First-principles data

We ran r²SCAN+rVV10 on MoSbS4 [P1] and found that its mean atomic volume is 23 Å^3/atom.

We ran r²SCAN+rVV10 on InSnSiN3 [P63] and found that its calculated density is 5.28 g/cm^3, its E_hull (compound itself excluded from the hull) is 95 meV atom⁻¹ and its atomization energy per atom is 4.70 eV per atom.

When Mn3MoN4 [P3m1] is calculated with DFT (r2SCAN), the highest magnetic moment on any atom is 3.70 μB, the saturation magnetization is 0.00 T, the magnitude of the spin polarization at the Fermi level is 0.00 % and the magnetic energy difference ΔE = E_other − EFM (lowest-energy other order) is -170 meV per magnetic atom.

When CdZnSn2Sb4 [I-4m2] is calculated with r²SCAN+rVV10, the calculated density is 7.09 g/cm^3, the E_hull (compound itself excluded from the hull) is 145 meV atom⁻¹, the atomization energy per atom is 2.56 eV per atom and the DOS at the Fermi level is 0.53 per eV per atom.

We ran r²SCAN0 on beryllium difluoride [I41/a] and found that its calculated direct band gap is 11.69 eV, its calculated density is 1.56 g/cm^3 and its E_hull (compound itself excluded from the hull) is 14 meV atom⁻¹. In the lab, BeF2 (amorphous, glass) shows a density of 1.99 g/cm³.

We ran r²SCAN+rVV10 on SrY2Te4 [C2/m] and found that its formation energy from the elements is -1.8 eV per atom.

We ran DFT (r2SCAN) on the (001) face of Co2ZnSi [P4/mmm] and found that its workfunction is 4.1 eV.

When the (110) face of Sc3MnC4 [Immm] is calculated with DFT (r2SCAN), the surface energy γ is 1.8 J/m².

We ran DFT (r2SCAN) on FePd3Sb2 [P-6m2] and found that its calculated VBM–CBM gap is 0.0 eV.

We ran DFT (r2SCAN) on the (111) face of Co3Pt [Pm-3m] and found that its workfunction is 5.0 eV.

When Bi3WO7 [P1] is calculated with r²SCAN+U, the calculated VBM–CBM gap is 1.2 eV.

We ran r²SCAN+rVV10 on Ca4HfSi4O14·5H2O [P1] and found that its mean atomic volume is 10 Å^3/atom.

We ran DFT (r2SCAN) on Y3Sc7Rh6B14 [P6/mmm] (no spin) and found that its calculated density is 5.96 g/cm^3, its atomization energy per atom is 6.16 eV per atom and its DOS at the Fermi level is 0.312 per eV per atom.

We ran DFT (r2SCAN) on cubic perovskite BaCrO3 [Pm-3m] and found that its bulk modulus B0 is 180 GPa.

We ran DFT (r2SCAN) on cesium monoxide [P42/mnm] and found that its calculated direct band gap is 0.80 eV. When Cs2O (R-3m) is measured, the smallest direct gap is 2.2 eV (powder, 4.2 K, optical absorption).

When Sn7GeO16 [Immm] is calculated with DFT (r2SCAN), the mean atomic volume is 12 Å^3/atom.

We ran DFT (r2SCAN) on the (331) surface of full-Heusler Fe2TiGe [Fm-3m] (no spin) and found that its surface energy γ is 3.0 J/m².

We ran DFT (r2SCAN) on NiZn2Al [P4/mmm] and found that its calculated density is 7.02 g/cm^3, its E_hull (compound itself excluded from the hull) is 132 meV atom⁻¹, its atomization energy per atom is 3.02 eV per atom and its DOS at the Fermi level is 0.25 per eV per atom.

We ran r²SCAN+U on Mg8VO9 [P-3m1] and found that its shear modulus G is 132 GPa and its modulus of elasticity in tension is 314 GPa.

When PtHfIrO6 [P42nm] is calculated with DFT (r2SCAN), the formation energy from the elements is -1.7 eV per atom.

We ran r²SCAN+U on V3O4 [P2] and found that its mean atomic volume is 11 Å^3/atom.

We ran r²SCAN+rVV10 on GeNbSbO5 [Cmcm] and found that its calculated VBM–CBM gap is 0.0 eV.

We ran r²SCAN+U on BaCoPtO4 [P1] and found that its highest magnetic moment on any atom is 2.37 μB, its saturation magnetization is 0.00 T and its magnetic energy difference ΔE = E_other − EFM (lowest-energy other order) is -48 meV per magnetic atom.

We ran DFT (r2SCAN) on the (110) face of orthorhombic lithium selenogallate and found that its surface energy γ is 0.5 J/m².